DFT results

| formula | space group | system | method | volume [Å³/atom] | experimental value |
|---|---|---|---|---|---|
| orthorhombic Ni-Pd-Sn compound NiPdSn8 | C222 | - | SevenNet-l3i5 (machine-learned potential) | 24 | - |
| orthorhombic CoNi3Si4 (cobalt nickel silicide) | Pmc21 | +0.8% isotropic strain within the (001) plane | PBEsol | 12 | - |
| rhombohedral ordered Mg0.5Zn0.5GeO3 | R3 | -1% isotropic strain within the (0001) plane | rigid-ion Morse (force field) | 10 | - |
| Y2Sc2GaN5 | C2/m | - | PET-OMAD-S (machine-learned potential) | 12 | - |
| B2 VRu | - | - | PET-OMAD-S (machine-learned potential) | 13 | volume 13.50 Å³/atom (diffraction) |
| Ba2EuSm4O9 | R3 | - | PBE+U | 18 | - |
| L12 PtCu3 | - | - | LDA | 12 | - |
| rhombohedral NbSiC2 | R3m | uniaxially strained by +0.75% along [1-100] | PBEsol | 12 | - |
| cubic Cu-Cd compound CuCd | Pm-3m | +1.5% isotropic strain within the (001) plane | LAK | 17 | - |
| orthorhombic Au4In7Sb (gold indium antimonide) | Amm2 | - | PBEsol | 24 | - |
| tetragonal Sr2TiSnO6 (strontium titanium tin oxide) | P4/mmm | - | r2SCAN | 13 | - |
| NiAs-type CrTe | - | ferromagnetic order | PBE | 23 | CrTe (P63/mmc): volume 21.31 Å³/atom (diffraction) |